Within the study of a defect (r2SCAN, against HSE06's band edges), a potassium interstitial in MgHgSi2P4 [No. 82] is found to have a defect formation energy at mid-gap under the most favorable growth conditions of 3.62 eV and an interstitial formation energy at mid-gap (elemental reference) of 1.91 eV.
Within the study of a defect in HSE06 (with r2SCAN+rVV10's lattice and size correction), a titanium dopant on a magnesium site in Mg3TeSe2 [No. 9] is found to have a donor level below the CBM (HSE06) of 1.64 eV and a min(ET − EV, EC − ET) for the deepest defect level in HSE06 of 1.60 eV.
tsumoite (BiTe) was studied in rev-vdW-DF2, where its average volume per atom equals 34.9 Å³ per atom. In the lab, BiTe (P-3m1) shows a volume of 33.94 Å³/atom (diffraction).
Sc4GeSe3 [No. 139] was studied in r2SCAN, where its magnetization M equals 0.00 Bohr magnetons per atom.
Hf2Mo2C3(31-1) surface [No. 12] was studied in r2SCAN, where its work function equals 3.77 eV.
Within HSE06+TS (on r2SCAN+rVV10's structures), InSbSe [No. 11] (scheme: MBD-FI, parts: layers) is found to have an exfoliation energy per unit area (HSE06+TS-vdW) of 24.7 meV/Å^2.
ErCoSi(102) surface [No. 62] was studied in r2SCAN, where its γ_surf equals 1.70 J/m².
CdIn4P4S(11-20) surface [No. 160] was studied in r2SCAN, where its γ_surf equals 0.67 J/m².
Hf4GaP [No. 124] was studied in r2SCAN+rVV10, where its E_form equals -0.81 eV atom⁻¹.
Sc17OsMo3O36 [No. 1] was studied in r2SCAN, where its bulk modulus B equals 182 GPa.
Within r2SCAN+U, CuV2O6 [No. 2] is found to have a bulk modulus B of 39 GPa.
BiScSe3 [No. 11] was studied in r2SCAN+rVV10, where its average volume per atom equals 27.4 Å³ per atom.
Dy2FeN3 [No. 71] was studied in r2SCAN, where its bulk modulus B equals 190 GPa.
Within r2SCAN, K3In2Te4 [No. 2] is found to have an average volume per atom of 43.2 Å³ per atom.
Within r2SCAN+rVV10, Sc3GeTe2 [No. 71] is found to have a modulus of elasticity in shear of 46 GPa and a tensile modulus of 114 GPa.
Within r2SCAN, Na3Au2Sn [No. 227] is found to have a volumetric mass density of 6.82 g/cm³, an E_compound − E_competing phases of 82 meV/atom, a cohesive energy (E_coh) of 2.50 eV atom⁻¹ and a density of states at the Fermi energy of 0.51 per eV per atom.